Calculated properties

| formula | space group | measured | theory | remark | result |
|---|---|---|---|---|---|
| chalcopyrite copper gallium disulfide | - | a = 5.35 Å (chalcopyrite, 300 K), density = 4.35 g/cm³ (gallite, calculated from X-ray cell) | hybrid DFT (HSE06) | - | unit cell dimension a 5.365 Å; c-axis length 10.53 Å; ρ_calc 4.324 g cm⁻³; average distance from each atom to its closest neighbor 2.301 Å; minimum first-shell coordination distance d_min of Ga 2.293 Å; first-shell Ga bond distance (max.) 2.293 Å |
| InAlP2 | I-42d | In0.5Al0.5P (zincblende random alloy, F-43m): smallest direct gap = 2.6 eV (film, low-temperature optical absorption) | hybrid DFT (HSE06) | - | theoretical E_gap 2.35 eV |
| Ba₂BrSb | P4/mmm, #123 | - | DFT (r2SCAN) | without LO-TO splitting | top zone-centre optical mode 109 1/cm |
| Fe₃GaIr₄ | P4/mmm, #123 | - | optB88-vdW | - | net magnetic moment μ 1.49 Bohr magnetons per atom |
| La2SbTe | P4/mmm | - | DFT (PBEsol) | without LO-TO splitting | top zone-centre optical mode 154 1/cm |
| CsHgSe₃Y | Cmcm, #63 | optical gap = 2.54 eV (orthorhombic, single crystal, (001) face) | r²SCAN50 | - | theoretical lowest direct band-gap energy E_dir 4.760 eV |
| Co₄FeZn₃ | P4/mmm, #123 | - | DFT (PBEsol) | - | elastic tensor component C13 167.4 GPa; elastic tensor component C33 230.0 GPa; elastic tensor component C44 144.0 GPa; max. atomic spin moment m_s 2.698 Bohr magnetons; Poisson's ratio from the Hill-averaged bulk and shear moduli 0.311; longitudinal sound velocity v_l (polycrystalline) 5.788 km/s |
| ordered Cd₀.₂₅Hg₀.₂₅Zn₀.₅Se | P-42m, #111 | - | MS-B86bl | - | m_h* (harmonic average over directions) 0.147 m_e |